Computed values

With DFT-LDA, we obtain for rhombohedral Lu₂SiS (R3̄m) (remark: doubtful: it includes the strain energy of another functional's geometry) a formation enthalpy of -1.38 eV atom⁻¹.
With HSE06 hybrid DFT, we obtain for trigonal SrMgCu₂Hg₂ (P3̄m1) a formation enthalpy of -0.26 eV atom⁻¹.
Calculations on hexagonal Ti₂GeN (P6₃/mmc) with r2SCAN meta-GGA yield a DOS near E_F (about ±0.2 eV) of 0.501 states/eV per atom.
With Stillinger-Weber (force field), we obtain for tetragonal ordered ZnS₀.₂₅Se₀.₂₅Te₀.₅ (I4̄2m) a lowest Γ-point phonon frequency excluding acoustic modes (imaginary reported as negative) of 104.0 1/cm.
Calculations on MgPb3SnTe5 (R3m) with r2SCAN meta-GGA yield a calculated smallest valence-to-conduction band gap at the same k-point of 0.875 eV.
Calculations on trigonal Au₂TiF₆ (P3̄1m) with PET-MAD-S 1.6+D3(BJ) (machine-learned potential) yield a formation enthalpy of -2.26 eV atom⁻¹.
With rMS-RPBEl, we obtain for tetragonal Cs₂PoBr₂Cl₄ (I4/mmm) a directional harmonic mean hole mass ⟨1/m_h*⟩⁻¹ of 2.992 m_0 and an enthalpy of mixing ΔH_mix from the Fm3̄m end members Cs₂PoBr₆ and Cs₂PoCl₆ of 1.929 meV/atom.
Calculations on orthorhombic Al₄N₃As (Pmm2) with HSEsol yield an atomic volume of 12.4 Å^3/atom.
With r2SCAN meta-GGA, we obtain for LiBC4P4 (P-43m) a calculated smallest valence-to-conduction band gap at the same k-point of 3.407 eV.
With r2SCAN meta-GGA, we obtain for tetragonal LiSr₂NSe (P4/mmm) an atomic volume of 21.8 Å^3/atom.
With AM05, we obtain for tetragonal VRuCo₂ (P4/mmm) a DOS near E_F (about ±0.4 eV) of 1.064 states/eV per atom.
With r2SCAN meta-GGA, we obtain for monoclinic Ca₂Sn₃O₈ (C2/m) (-1% uniaxial strain along [010]) (remark: without LO-TO splitting) a highest Γ-point phonon frequency of 632 1/cm.
With PET-OMAD-S (machine-learned potential), we obtain for ZrGeO4 (I41/amd) an atomic volume of 11.7 Å^3/atom. In the lab, ZrGeO4 (I41/a) shows a volume of 10.41 Å³/atom (diffraction).
With DFT (PBEsol), we obtain for RbKAu2SeS (Amm2) (remark: without LO-TO splitting) a highest Γ-point phonon frequency of 328 1/cm.
With HSE06 hybrid DFT, we obtain for hexagonal TaAlB₄ (P6/mmm) a second-order elastic constant C33 of 452.8 GPa, a second-order elastic constant C44 of 102.8 GPa, a Poisson's ratio (Voigt–Reuss–Hill average) of 0.193, a longitudinal wave speed c_L in a polycrystal of 7.843 km s⁻¹, a transverse acoustic velocity v_T in polycrystalline form of 4.837 km s⁻¹ and a Debye temperature from elastic constants of 770.4 K.
Calculations on rhombohedral ScAgSe₂ (R3m) (+3% uniaxial strain along [0001], other dimensions held) with DFT (PBEsol) (remark: doubtful) yield an orientationally averaged electronic relative permittivity ε_r,∞ of 10.39 and a zero-frequency electronic refractive index (directional average) of 3.224.
Calculations on tetragonal BaPt₂Li₄ (I4/mmm) (on the lattice of BaPt2Au4) with HSE06 hybrid DFT yield a calculated electronic band gap of 0.00 eV.
With HSE06 hybrid DFT, we obtain for monoclinic In₃GaNP₂As (Pm) a calculated electronic band gap of 0.00 eV.
With DFT-LDA, we obtain for tetragonal RbKCdO₂ (I4mm) a calculated electronic band gap of 1.58 eV.
Calculations on trigonal NaCaLaF₆ (P3) (-3% biaxial strain in the (0001) plane) with vdW-DF3-opt1 yield an atomic volume of 12.7 Å^3/atom.
Calculations on hexagonal Re₃SnGe₂ (P6/mmm) (on the lattice of Mn3SnGe2) with HSE06 hybrid DFT yield a DOS near E_F (about ±0.2 eV) of 0.495 states/eV per atom.
Calculations on tetragonal TiNiAg (I4mm) with PET-OMat-S (machine-learned potential) yield an atomic volume of 14.8 Å^3/atom.
Calculations on orthorhombic ordered Sn₀.₁Si₀.₉ (Imm2) with PET-OMAD-S (machine-learned potential) yield a bulk modulus B of 81 GPa.
Calculations on tetragonal MnFeAgAl₃ (I4/mmm) with DFT (PBEsol) yield a DOS near E_F (about ±0.4 eV) of 0.715 states/eV per atom, a spin polarization P close to the Fermi level of -57.21 % and a largest single-site spin moment (m_max) of 1.873 μ_B.
With HSE06+D3(BJ), we obtain for triclinic SbBr₃ (P1̄) (at 2 GPa) a calculated electronic band gap of 2.67 eV.
With r2SCAN meta-GGA, we obtain for tetragonal ordered Mg₀.₅Cd₀.₅SiP₂ (I4̄) (+1.2% biaxial strain in the (001) plane) an energy difference ΔE with respect to the unstrained lattice of 1.766 meV/atom and a ⟨σ_∥⟩ (tension positive) of 1.105 GPa.
With DFT (PBEsol), we obtain for cubic BaIn₂O₄ (Fd3̄m) a formation enthalpy of -1.93 eV atom⁻¹.
With BLYP, we obtain for cubic TaMnIrAl (F4̄3m) (+1.5% uniaxial strain along [111]) an atomic volume of 15.0 Å^3/atom.
Calculations on orthorhombic KAuO₂ (Cmcm) with DFT-LDA yield a calculated electronic band gap of 1.40 eV.
Calculations on trigonal ordered MgPbS₀.₅Se₁.₅ (P3m1) with r2SCAN meta-GGA yield an atomic volume of 31.1 Å^3/atom.
Calculations on trigonal TiSi₂Se₆ (P3̄1m) with vdW-DF2 yield a bulk modulus B of 60 GPa.
Calculations on hexagonal MgSc₂N (P6₃/mmc) with r2SCAN meta-GGA yield an atomic volume of 17.8 Å^3/atom.